Simulation summary

* D024 TiPd$_{3}$ (space group P6$_{3}$/mmc): vdW-DF2 formation energy per atom -0.57 eV atom⁻¹; vs lab value: formation enthalpy = -260 kJ/mol (powder, direct synthesis calorimetry)
* Ni2P (space group P-62m): HSE06+D3 formation energy per atom -0.66 eV atom⁻¹; vs lab value: formation enthalpy = -44.17 kcal/mol (298 K)
* NdScO$_{3}$ (space group Pnma): rev-vdW-DF2 formation energy per atom -3.69 eV atom⁻¹
* Na$_{2}$Ti$_{3}$O$_{7}$ (space group P2$_{1}$/m): SCAN formation energy per atom -3.06 eV atom⁻¹; vs lab value: formation enthalpy = -850 kcal/mol (298 K)
* Ba$_{4}$Ga$_{4}$SnSe$_{12}$ (space group P$\bar{4}$2$_{1}$c): MS2 formation energy per atom -1.26 eV atom⁻¹
* Ba$_{6}$Ge$_{25}$ (space group P4$_{1}$32): HSE06+D3 formation energy per atom -0.35 eV atom⁻¹
* GdPt2 (space group Fd-3m): HSE06 formation energy per atom -1.16 eV atom⁻¹; vs lab value: formation enthalpy = -299.9 kJ/mol (powder, direct synthesis calorimetry)
* AgAsSe$_{2}$ (space group R$\bar{3}$m): optB88-vdW formation energy per atom -0.08 eV atom⁻¹; vs lab value: AgAsSe2 (phase not stated): formation enthalpy = -54.4 kJ/mol (298 K, EMF)
* 2-MnP$_{4}$: AM05 formation energy per atom -0.48 eV atom⁻¹
* CaTa$_{4}$O$_{11}$ (space group P6$_{3}$22): r²SCAN+rVV10, corrected for spin-orbit coupling formation energy per atom -3.25 eV atom⁻¹
* ThOS (space group P4/nmm): PBEsol formation energy per atom -3.11 eV atom⁻¹
* ZrAu2 (space group I4/mmm): r²SCAN, corrected for spin-orbit coupling formation energy per atom -0.67 eV atom⁻¹
* InSb$_{2}$S$_{4}$Cl (space group C2/m): LDA formation energy per atom -0.55 eV atom⁻¹
* B3 BeTe: vdW-DF2 formation energy per atom -0.39 eV atom⁻¹
* InNbO$_{4}$ (space group P2/c): SCAN formation energy per atom -2.52 eV atom⁻¹
* LuCd$_{4}$O(BO$_{3}$)$_{3}$ (space group Cm): r2SCAN formation energy per atom -2.23 eV atom⁻¹
* LaAl (space group Cmcm): revPBE+D3 formation energy per atom -0.39 eV atom⁻¹
* KAg$_{2}$SbS$_{3}$ (space group P$\bar{1}$): PBE+D3 formation energy per atom -0.46 eV atom⁻¹
* LuSi (space group Cmcm): revPBE+D3 formation energy per atom -0.91 eV atom⁻¹
* Co3S4 (space group Fd-3m): r²SCAN0 formation energy per atom -0.71 eV atom⁻¹; vs lab value: formation enthalpy = -359.2 kJ/mol (298 K)
* AlV4S8 (space group F-43m): optB88-vdW formation energy per atom -1.12 eV atom⁻¹
* Be$_{2}$(BO$_{3}$)(OH) (space group Pbca): r2SCAN formation energy per atom -2.54 eV atom⁻¹
* AlH$_{3}$ (space group R$\bar{3}$c): revTPSS formation energy per atom -0.10 eV atom⁻¹; vs lab value: formation enthalpy = -2.75 kcal/mol, or -0.0298 eV/atom (hexagonal, 298 K)
* BiCu3S3 (space group P212121): r²SCAN0 formation energy per atom -0.40 eV atom⁻¹; vs lab value: formation enthalpy = -209.9 kJ/mol, or -0.3108 eV/atom (298 K, EMF)